Computed values

Within HSE06, YAgAl (P-62m, No. 189) is found to have an enthalpy of formation of -0.46 eV/atom.
Within vdW-DF2, beta-zirconium is found to have a volume per atom of 24.2 Å3/atom. As measured, it has a volume of 23.72 Å³/atom (diffraction).